First-principles data

Task: estimate the N12 result for At6 Cs2 K1 Rb3 (Cm).
Answer: cell volume per atom 56.8 Å3/atom

Q: What does HSE06 give for In2 Ir1 (C2/m) ((001) in-plane biaxial strain of +4.5%)?
A: The cell volume per atom is 20.7 Å3/atom.

Q: What does OFR2 give for Au5 Cr2 Ir1 (I4/mmm)?
A: The cell volume per atom is 16.0 Å3/atom.

Task: estimate the r²SCAN result for Ta4BN (I-4m2).
Answer: cell volume per atom 14.1 Å3/atom

Q: What does r²SCAN+rVV10 give for WC-type ZrSe?
A: The cell volume per atom is 20.0 Å3/atom.

Task: estimate the r²SCAN result for Al1 Sc2 Zn3 (Cm).
Answer: cell volume per atom 17.5 Å3/atom

Task: estimate the PET-OMat-S (machine-learned potential) result for P1 Pd1 Sc1 (F4̄3m).
Answer: cell volume per atom 18.0 Å3/atom

Task: estimate the r²SCAN result for Ti3Cu4 (I4/mmm) (+0.5% uniaxial strain along [001]).
Answer: cell volume per atom 13.7 Å3/atom
When unstrained Ti3Cu4 (I4/mmm) is measured, the volume is 13.86 Å³/atom (diffraction).